Calculated properties

BEEF-vdW run on Pt2Te in P63/mmc, #194, uniaxial strain ∥ [1-100]: +4.5% finished: computed band gap = 0.00 eV
DFT-PBEsol run on Hf2Mo2C3 in I4/mmm finished: volume = 12.3 Å³ per atom
r²SCAN+D3(BJ) run on AuGaSSe in P63mc, #186 (remark: without LO-TO splitting) finished: top optical phonon = 310 cm⁻¹
HSEsol+SOC run on AlPtCu4 in F-43m finished: computed band gap = 0.00 eV
TM run on YAu2Ge2 in I4/mmm, #139, at a pressure of 6 GPa finished: volume = 18.4 Å³ per atom
DFT-r2SCAN run on K2CsOI in P4/mmm, #123 finished: volume = 34.0 Å³ per atom
DFT-PBEsol run on V2FeNi9 in Immm finished: energy of mixing from VNi3 and FeNi3 in the I4/mmm structure = 12.95 meV/atom, Poisson's ratio (Hill average) = 0.300, longitudinal speed of sound in a polycrystal = 6.529 km/s, transverse speed of sound in a polycrystal = 3.490 km/s, elastic Debye temperature = 526.7 K
HSE12+SOC run on Hf2TaTi3N6 in R32, #155 finished: computed band gap = 0.00 eV
MACE-MPA-0 (machine-learned potential) run on CuNbO3 in R-3, #148 (remark: doubtful: the cell is unstable against strain in DFT) finished: elastic constant C11 = 219.2 GPa, elastic constant C12 = 127.2 GPa, elastic constant C13 = 66.22 GPa, elastic constant C33 = 114.9 GPa, elastic constant C44 = -5.02 GPa
DFT-PBEsol run on CN in Pnnm, -4.5% biaxial strain in the (010) plane finished: energy relative to the unstrained cell = 86.06 meV/atom, mean in-plane stress, positive in tension = -52.10 GPa
DFT-HSE06 run on Hf3TiRh4As4 in P-43m, #215 finished: computed band gap = 1.38 eV
EAM (force field) run on AgAl7 in Fm-3m, #225 finished: bulk modulus = 88 GPa
MS-PBEl run on Zn2CdHgSe4 in I-42m, #121 finished: computed band gap = 0.61 eV
vdW-DF3-opt2 run on Sc2InAlN4 in R3m finished: energy of formation = -1.34 eV per atom
LDA (VWN) run on Ta3Te2 in I4/mmm, #139 finished: density of states within about 0.4 eV of the Fermi level = 0.559 states/eV per atom
CHGNet 0.3.0 (machine-learned potential) run on T′-phase lanthanum copper oxide, (100) plane strained biaxially by -2.25%, remaining dimensions unchanged (remark: without LO-TO splitting) finished: top optical phonon = 469 cm⁻¹ [experiment: unstrained La2CuO4 (Cmce): highest zone-centre phonon 684 cm⁻¹ (10 K, infrared reflectance with Kramers-Kronig analysis)]
MS1 run on LiPbF3 in R3m finished: computed smallest direct gap = 4.606 eV
HISS run on Al3BN2P2 in P-4m2, +2.4% biaxial strain in the (001) plane finished: volume = 12.9 Å³ per atom
Hartree-Fock run on InGa3Al2P6 in C222, #21 finished: volume = 22.1 Å³ per atom
r²SCAN-L run on Ga4C3 in R-3m finished: energy of formation = 0.43 eV per atom
DFT-HSE06 run on AgMn2AlO4 in I-42m, #121 (remark: not the ground state) finished: largest spin moment on one atom = 4.306 μB
r²SCAN+SOC run on V2GaC in R3m, #160, in the unit cell of Ta2GaC finished: density of states within about 0.2 eV of the Fermi level = 0.692 states/eV per atom, mean Fermi velocity = 2.537 10⁵ m/s
DFT-HSE06 run on InAl2GaAs2Sb2 in Pm, +1.5% biaxial strain in the (010) plane finished: volume = 27.9 Å³ per atom
AM05 run on BaCaAg2Te2F2 in P4mm, #99 finished: hole mass (harmonic mean over directions) = 0.425 m_e
rev-vdW-DF2 run on SnPtS2Se2 in P-3m1, #164, under biaxial strain of -1% in the (0001) plane finished: volume = 22.4 Å³ per atom
PET-OMAD-S (machine-learned potential) run on Li9Bi2Sb in Immm, #71 finished: transverse speed of sound in a polycrystal = 2.087 km/s, elastic Debye temperature = 262.6 K
DFT-r2SCAN run on ordered Nb2.5Ta0.5Sn in P-4m2, #115 finished: density = 9.836 g/cm³, mean distance to the nearest neighbour = 2.684 Å, lattice constant a = 5.264 Å, lattice constant c = 5.378 Å, mean distance from the Ta site to its 14 nearest neighbours = 3.066 Å
LDA (VWN) run on CuIn2SnBi in P3m1, #156 finished: density of states within about 0.2 eV of the Fermi level = 0.541 states/eV per atom
MS-PBEl run on Rh2Ni3 in Immm, #71, under biaxial strain of -1.5% in the (100) plane finished: net moment = 0.81 μB per atom
DFT-r2SCAN run on Ag2W3Mo3O16 in C2 finished: density of states within about 0.4 eV of the Fermi level = 0.176 states/eV per atom
DFT-r2SCAN run on LaTiP2 in R-3m, #166, in the unit cell of LaScP2 finished: mean distance to the nearest neighbour = 2.775 Å, mean distance from the Ti site to its 6 nearest neighbours = 2.690 Å
DFT-PBEsol run on Sr3V2O6 in I4/mmm, #139 finished: net moment = 0.23 μB per atom